DFT results

BeCu3O4 (beryllium copper oxide) (Cm, No. 8) by MACE-MPA-0 (machine-learned potential) -> volume per atom 10 Å^3/atom
Li2TiO3 (lithium metatitanate) (C2/c, No. 15) by PBE -> volume per atom 9 Å^3/atom
GeSnO2 (P4mm) by rev-vdW-DF2 -> volume per atom 16 Å^3/atom
Au4InSb (gold indium antimonide) (F-43m, No. 216), at 4 GPa by RPBE -> volume per atom 21 Å^3/atom
Ti3GeO8 (P4/mmm, No. 123) by PBE+U -> volume per atom 10 Å^3/atom
alpha-lead monoxide, -1.5% biaxial strain in the (001) plane by r²SCAN+D3(BJ) -> volume per atom 20 Å^3/atom [measured: unstrained PbO (P4/nmm): volume 19.83 Å³/atom (295 K, diffraction)]
Ge2ZrSnO6 (I4mm), at 6 GPa by PET-MAD-S 1.6 (machine-learned potential) -> volume per atom 13 Å^3/atom
TlCu4Se3 (P4/mmm), -2% uniaxial strain along [001] by PBEsol -> volume per atom 18 Å^3/atom